Zr2Ti4N3S3 (C2/c, #15) | DFT-r2SCAN | V/N: 13.2 Å³/atom
NaBa2Fe2N3 (C2/c, #15) | DFT-r2SCAN | V/N: 18.1 Å³/atom
Sr2AgGa4Ge3 (P-4m2, #115) | DFT-r2SCAN | V/N: 21.7 Å³/atom
Sc2Ni3IrSi4 (P-4m2, #115) | DFT-r2SCAN | V/N: 14.0 Å³/atom
MgAu2Zn2Ga2 (C2/m, #12) | DFT-r2SCAN | V/N: 17.2 Å³/atom
C13H22O (P21, #4) | r2SCAN+rVV10 | V/N: 7.7 Å³/atom
Ba4AgIn3 (P4/mmm, #123) | DFT-r2SCAN | V/N: 37.7 Å³/atom
Y4Ga2O (I4/mmm, #139) | DFT-r2SCAN | V/N: 23.1 Å³/atom
SrSn2 (P-3m1, #164) | DFT-r2SCAN | V/N: 33.1 Å³/atom
Ba2Ag5Ga4 (Fmmm, #69) | DFT-r2SCAN | V/N: 23.2 Å³/atom
Ba2Au2Al6Si3 (I4mm) | DFT-r2SCAN | V/N: 20.8 Å³/atom
La2Au2Zn (P4/mbm) | DFT-r2SCAN | V/N: 25.9 Å³/atom
Y12Fe5C15 (P-62m, #189) | DFT-r2SCAN | V/N: 15.0 Å³/atom
CuHAsO4·H2O (P-1, #2) | r2SCAN+U+rVV10 | V/N: 9.8 Å³/atom [lab value: volume 10.14 Å³/atom (diffraction)]
C20H20MnN2O8 (P-1, #2) | r2SCAN+rVV10 | V/N: 8.9 Å³/atom
C9H6O4Zn (P21/c, #14) | r2SCAN+rVV10 | V/N: 9.8 Å³/atom
Zr2VPd4As4 (Pm, #6) | DFT-r2SCAN | V/N: 17.5 Å³/atom
Sr2MgAg3Al4 (P-4m2) | DFT-r2SCAN | V/N: 22.6 Å³/atom
PbSn3S4 (Pm, #6) | r2SCAN+rVV10 | V/N: 24.5 Å³/atom
La2YAlC (P4/mmm) | DFT-r2SCAN | V/N: 26.9 Å³/atom
La4CBiTe (Cmcm, #63) | r2SCAN+rVV10 | V/N: 30.4 Å³/atom
C6H16GaNO (P21, #4) | r2SCAN+rVV10 | V/N: 8.4 Å³/atom [lab value: volume 9.05 Å³/atom (153 K, diffraction)]
filled skutterudite LaOs4P12 (Im-3) | DFT-r2SCAN | V/N: 15.7 Å³/atom
Na2Pb3HfSe6 (C2/m, #12) | r2SCAN+rVV10 | V/N: 26.3 Å³/atom